DFT results

Crystal, Space group, System, expt., Functional, Remark, Result
Co₂As₂O₇, #12, pressure: 15 GPa, -, DFT (r2SCAN), -, largest local magnetic moment (spin contribution) 2.623 μB
V₄PtZn, #123, -, -, DFT (r2SCAN), without LO-TO splitting, top zone-centre optical mode 318 cm⁻¹
rock-salt LiBr, #225, -, band gap = 7.6 eV, HSE06@PBE, -, calculated band-gap energy 6.29 eV
CuAl2-type FeGe₂, -, uniaxial strain ε = -0.8% along [001], unstrained FeGe2 (I4/mcm): ordered moment = 1.2 μB (for Fe), r²SCAN+rVV10, -, DOS near EF (about ±0.2 eV) 0.391 states/eV per atom; spin polarisation near the Fermi level -7.75 %; largest local magnetic moment (spin contribution) 1.976 μB